DFT results

We ran r²SCAN+rVV10 on MgAl2Se4 (Pm) and found that its bulk modulus B is 40 GPa.
We ran r²SCAN+D4 on Bi2AsSe3 (P-3m1) and found that its bulk modulus B is 35 GPa.
We ran r²SCAN+U on monoclinic Al2VO4 (C2/m) and found that its bulk modulus B is 214 GPa.
When tetragonal Co2Mn2Si3PN8 (P-4) is calculated with r2SCAN meta-GGA, the bulk modulus B is 205 GPa.
When monoclinic Co4PdZn5 (P21) is calculated with DFT (PBEsol), the bulk modulus B is 162 GPa.
When wolframite-type scandium orthotantalate (P2/c) is calculated with r2SCAN meta-GGA, the bulk modulus B is 190 GPa.
When trigonal Fe7Ir2 (P-3m1) is calculated with r2SCAN meta-GGA, the bulk modulus B is 211 GPa.
As measured, RbF (Fm-3m) has a bulk modulus of 30.1 GPa (4.2 K). We ran r2SCAN meta-GGA on rock-salt rubidium fluoride and found that its bulk modulus B is 30 GPa.
We ran r2SCAN meta-GGA on hexagonal BaNiFe10TcO19 (P63mc) and found that its bulk modulus B is 179 GPa.
We ran r²SCAN+U on monoclinic Co4VO6(PO4) (C2) and found that its bulk modulus B is 130 GPa.
When antifluorite rubidium(I) oxide is calculated with r2SCAN meta-GGA, the bulk modulus B is 28 GPa.
We ran r²SCAN+U on orthorhombic CoFeSc2GaO7 (Pmma) and found that its bulk modulus B is 186 GPa.
When tetragonal V5MnNi2 (P-4m2) is calculated with r2SCAN meta-GGA, the bulk modulus B is 187 GPa.
We ran r²SCAN+U+rVV10 on CuNi9O10 (P-1) and found that its bulk modulus B is 216 GPa.
When cubic Cu3Ti2Os2O12 (Pn-3) is calculated with r²SCAN+U, the bulk modulus B is 237 GPa.
We ran r2SCAN meta-GGA on tetragonal Ir2MnSn (I4/mmm) and found that its bulk modulus B is 218 GPa.
We ran r2SCAN meta-GGA on rhombohedral Ba4Os3O12 (R-3m) and found that its bulk modulus B is 121 GPa.
We ran r2SCAN meta-GGA on monoclinic FePd (iron palladium) (P21/m) and found that its bulk modulus B is 171 GPa.
When trigonal Na2Ba9Ni4O18 (P321) is calculated with r2SCAN meta-GGA, the bulk modulus B is 96 GPa.
We ran r2SCAN meta-GGA on tetragonal Mo2CrB2 (P4/mbm) and found that its bulk modulus B is 283 GPa.
When orthorhombic Lu3Cr2Si3 (Cmcm) is calculated with r2SCAN meta-GGA, the bulk modulus B is 96 GPa.
When cubic Sc3WO6 (Ia-3) is calculated with r²SCAN+U, the bulk modulus B is 189 GPa.
When rhombohedral SrSn2 (R-3m) is calculated with r²SCAN+rVV10, the bulk modulus B is 40 GPa.
As measured, VSe2 (P-3m1) has a bulk modulus of 46.5 GPa (1T trigonal, 300 K, high-pressure powder x-ray diffraction). We ran DFT-LDA on trigonal VSe2 (vanadium(IV) selenide) (P-3m1) and found that its bulk modulus B is 53 GPa.